First-principles data

crystal; space group; system; functional; result; experimental value
aluminum tin tungsten oxide Al2SnWO8; Cm; point defect Sb(Sn), 1 in 4; hybrid DFT (HSE06); "unit cell dimension a 12.11 angstrom; b-axis length 3.787 angstrom; c-axis lattice parameter 6.433 angstrom; avg. dopant–NN distance (6 neighbors) 1.979 angstrom; change in average atomic volume -0.330 %"; -
Mn2Fe3Ni5; P2/m; -; DFT (PBEsol); "unit cell dimension a 6.051 angstrom; b-axis length 2.447 angstrom; c-axis lattice parameter 7.523 angstrom"; -
W2TiMoSi4; Pmm2; -; DFT (r2SCAN); "unit cell dimension a 3.147 angstrom; b-axis length 7.398 angstrom; c-axis lattice parameter 10.14 angstrom"; -
PdSbSe; P213; -; DFT (r2SCAN); unit cell dimension a 6.389 angstrom; a = 6.324 Å (X-ray diffraction)
AlBN2; R3m; -; DFT (r2SCAN); "unit cell dimension a 2.853 angstrom; c-axis lattice parameter 13.97 angstrom"; -
rhombohedral LaGaO3; -; -; DFT (r2SCAN); "unit cell dimension a 5.539 angstrom; c-axis lattice parameter 13.36 angstrom"; a = 5.543, c = 13.437 Å (trigonal)
intermetallic Ta3V4Sn; P4/mmm; -; DFT (r2SCAN); "unit cell dimension a 4.506 angstrom; c-axis lattice parameter 6.297 angstrom"; -
hafnium aluminum phosphide Hf4AlP; P4/mcc; point defect Ti(Hf), 1 in 16; DFT (r2SCAN); "unit cell dimension a 6.520 angstrom; c-axis lattice parameter 5.267 angstrom; avg. dopant–NN distance (5 neighbors) 2.764 angstrom; change in average atomic volume -0.928 %"; -
TiCr3C2Si2; P3m1; N substituting for C (next to 3 Cr and 3 Ti), 1 in 8; DFT (PBEsol); "unit cell dimension a 2.892 angstrom; c-axis lattice parameter 11.94 angstrom; avg. dopant–NN distance (6 neighbors) 2.000 angstrom; change in average atomic volume -0.225 %"; -
hafnium vanadium tungsten nitride HfV2WN2; P4mm; point defect P(N) (next to 4 Hf, 1 V and 1 W), 25% P; DFT (r2SCAN); "unit cell dimension a 3.266 angstrom; c-axis lattice parameter 7.271 angstrom; avg. dopant–NN distance (6 neighbors) 2.311 angstrom; change in average atomic volume 10.50 %"; -
cesium palladium chloride Cs2PdCl4; P4/mmm; point defect Rb(Cs), 25% Rb; hybrid DFT (HSE06); "unit cell dimension a 7.543 angstrom; c-axis lattice parameter 4.625 angstrom; avg. dopant–NN distance (8 neighbors) 3.469 angstrom; change in average atomic volume -3.100 %"; -
potassium lithium zirconium telluride K2Li2ZrTe4; C2; point defect Y(Zr), 1 in 4; DFT (r2SCAN); "unit cell dimension a 6.611 angstrom; b-axis length 14.44 angstrom; c-axis lattice parameter 6.587 angstrom; avg. dopant–NN distance (4 neighbors) 2.895 angstrom; change in average atomic volume 0.059 %"; -
LaNiSiN; P4/nmm; point defect C(N), 1 in 8; DFT (r2SCAN); "unit cell dimension a 3.835 angstrom; c-axis lattice parameter 8.359 angstrom; mean nearest-neighbor distance d_NN of the dopant site 1.825 angstrom; change in average atomic volume 0.778 %"; -
TiNiCu2; -; (001) film, about 10 Å thick ({001} on the underlying tetragonal axes); DFT (PBEsol); "unit cell dimension a 3.064 angstrom; average nearest-neighbour interatomic distance 2.511 angstrom; separation of the outermost nuclei along the surface normal 9.268 angstrom"; -
In6N3PAs2; P31m; -; DFT (r2SCAN); "unit cell dimension a 6.712 angstrom; c-axis lattice parameter 6.493 angstrom; ρ 5.977 g/cm3; average nearest-neighbour interatomic distance 2.290 angstrom; separation of the closest pair of atoms 2.169 angstrom"; -
tungsten cobalt nickel silicide WCo4NiSi9; R3m; -; DFT (r2SCAN); "unit cell dimension a 3.786 angstrom; c-axis lattice parameter 46.89 angstrom"; -
21R-SiC; -; point defect Mn(Si) (site 1 of 7), 3.57% Mn; DFT (r2SCAN); "unit cell dimension a 3.082 angstrom; c-axis lattice parameter 53.00 angstrom; avg. dopant–NN distance (4 neighbors) 1.962 angstrom; change in average atomic volume 0.480 %"; -
Zn8SSe7; P1; point defect Al(Zn) (site 3 of 6), 1 in 24; DFT (r2SCAN); "unit cell dimension a 6.921 angstrom; b-axis length 7.665 angstrom; c-axis lattice parameter 7.665 angstrom; avg. dopant–NN distance (4 neighbors) 2.418 angstrom; change in average atomic volume 1.132 %"; -
hafnium titanium oxide HfTiO4; P-421m; point defect N(O) (next to 2 Hf and 1 Ti), 1 in 16; DFT (r2SCAN); "unit cell dimension a 4.730 angstrom; c-axis lattice parameter 6.191 angstrom; avg. dopant–NN distance (3 neighbors) 2.089 angstrom; change in average atomic volume 1.119 %"; -
Na4HF3; Pm-3m; Ca substituting for Na (next to 4 F and 2 H), 1 in 16; DFT (r2SCAN); "unit cell dimension a 4.717 angstrom; change in average atomic volume 5.686 %"; -
Th3P4-type U3Sb4; -; point defect Ge(Sb), 3.12% Ge; DFT (PBEsol); "unit cell dimension a 8.933 angstrom; avg. dopant–NN distance (9 neighbors) 3.111 angstrom; change in average atomic volume -0.674 %"; -
Ti3SiO; Cmcm; point defect Br(O), 1 in 6; DFT (r2SCAN); "unit cell dimension a 3.229 angstrom; b-axis length 10.49 angstrom; c-axis lattice parameter 8.059 angstrom; avg. dopant–NN distance (6 neighbors) 2.375 angstrom; change in average atomic volume 5.374 %"; -
Zn8SeTe7; Cm; -; DFT (r2SCAN); "unit cell dimension a 14.07 angstrom; b-axis length 8.548 angstrom; c-axis lattice parameter 10.21 angstrom"; -
CdSn5O6; Pm; -; r²SCAN+D3(BJ); "unit cell dimension a 6.018 angstrom; b-axis length 3.829 angstrom; c-axis lattice parameter 8.923 angstrom; ρ 6.522 g/cm3; average nearest-neighbour interatomic distance 2.159 angstrom; β (conventional cell) 96.69 degrees"; -
WRu4Al3; I4/mmm; -; DFT (r2SCAN); "unit cell dimension a 4.263 angstrom; c-axis lattice parameter 12.03 angstrom"; -
Ag3VTe4; Pmn21; -; DFT (r2SCAN); "unit cell dimension a 8.732 angstrom; b-axis length 7.616 angstrom; c-axis lattice parameter 7.398 angstrom"; -
indium gallium selenide In7GaSe8; -; 2D slab; DFT (r2SCAN); "unit cell dimension a 8.007 angstrom; b-axis length 13.87 angstrom; separation of the outermost nuclei along the surface normal 5.445 angstrom"; -
La4AsTe3; I4/mmm; point defect Cl(Te) (site 1 of 2), 16.7% Cl; DFT (r2SCAN); "unit cell dimension a 6.353 angstrom; c-axis lattice parameter 12.84 angstrom; avg. dopant–NN distance (6 neighbors) 3.255 angstrom; change in average atomic volume -2.362 %"; -
aluminum hafnium zirconium carbide Al4Hf2ZrC6; R3m; point defect N(C) (site 2 of 6), 1 in 24; DFT (r2SCAN); "unit cell dimension a 3.314 angstrom; c-axis lattice parameter 48.92 angstrom; avg. dopant–NN distance (5 neighbors) 2.052 angstrom; change in average atomic volume -0.551 %"; -
gold iodide AuI; Fddd; point defect Br(I), 1 in 16; r²SCAN+rVV10; "unit cell dimension a 8.946 angstrom; b-axis length 9.538 angstrom; c-axis lattice parameter 12.66 angstrom; avg. dopant–NN distance (2 neighbors) 2.439 angstrom; change in average atomic volume -1.183 %"; -
intermetallic Sc4Rh2CoPd; R-3m; -; DFT (r2SCAN); "unit cell dimension a 4.536 angstrom; c-axis lattice parameter 22.20 angstrom; ρ 6.938 g/cm3; average nearest-neighbour interatomic distance 2.718 angstrom; separation of the closest pair of atoms 2.703 angstrom"; -
niobium sulfide Nb3S4; P-3m1; -; r²SCAN+D3(BJ); "unit cell dimension a 3.286 angstrom; c-axis lattice parameter 12.67 angstrom"; -